Simulation summary

1. ZrTiN(100) surface (Pmn21), 6.3 Å thick film: LDA (remark: doubtful: it includes the strain energy of another functional's geometry) surface energy per unit area 2.76 J/m^2
2. NiAs-type NbS(10-10) surface (P63/mmc), 8.5 Å thick film: LDA D(E) averaged from about 0.2 eV below to about 0.2 eV above E_F 0.625 states/eV per atom
3. Mg4Ir2GeSi (P-6m2), Bi_Ge center, 1 out of 4: r2SCAN D(E) averaged from about 0.4 eV below to about 0.4 eV above E_F 0.223 states/eV per atom
4. antifluorite Mg2Ge (Fm-3m), (110) surface, 6.7 Å film: HISS calculated energy gap 0.33 eV [experiment: bulk Mg2Ge (antifluorite, Fm-3m): band gap = 0.54 eV (298 K, indirect)]
5. Al2BP3 (Imm2): LDA volume per atom 17.0 Å³ per atom
6. perovskite NaCoF3: HSE06 (remark: not the ground state) volume per atom 11.9 Å³ per atom [experiment: volume = 11.83 Å³/atom (293 K, diffraction)]
7. Sc4ZrNi5 (P4/mmm), (101) surface, 6.1 Å film: HSE06 calculated energy gap 0.00 eV
8. In8P3As2Sb3 (Cm), S_P center (site 1 of 3), 1 out of 9: vdW-DF2 (remark: doubtful: it includes the strain energy of another functional's geometry) substitution energy E_sub -0.77 eV
9. MoCoPt14 (P4/mmm), V_Pt^0 center (site 4 of 5), 32-site supercell: r2SCAN+rVV10 D(E) averaged from about 0.4 eV below to about 0.4 eV above E_F 1.020 states/eV per atom, near-E_F spin polarization -0.96 %, total magnetization of the cell 5.774 Bohr magnetons, highest spin moment of any atom 2.327 Bohr magnetons
10. Y3Ni6Al2 (Im-3m), Sn_Al center, 1 out of 8: HSE06 D(E) averaged from about 0.4 eV below to about 0.4 eV above E_F 0.421 states/eV per atom
11. CoPt2Ni4, slab cut parallel to the (100) plane, thickness ≈ 8 Å, indices referred to the ordered cell, Au substituted for the outermost Pt: HSE06 net magnetic moment μ 0.92 μB/atom
12. MgBiO3 (R3), Na_Mg center (site 2 of 2), 1 out of 8: r2SCAN substitution energy E_sub 3.37 eV
13. Hf3GeCN (P-3m1), As_Ge center, 1 out of 6: HSE06 (remark: doubtful: it includes the strain energy of another functional's geometry) substitution energy E_sub -0.21 eV
14. Co3CuN (Pm-3m): HSE12s highest spin moment of any atom 2.082 Bohr magnetons
15. Nb2Ru3Sn2 (R3m), Ru_i^0 center, 28-site supercell: LMBJ calculated E_LUMO − E_HOMO 0.000 eV
16. pyrite-type GeN2 (Pa-3): MACE-MPA-0+D3(BJ) (machine-learned potential) enthalpy of formation 0.29 eV/atom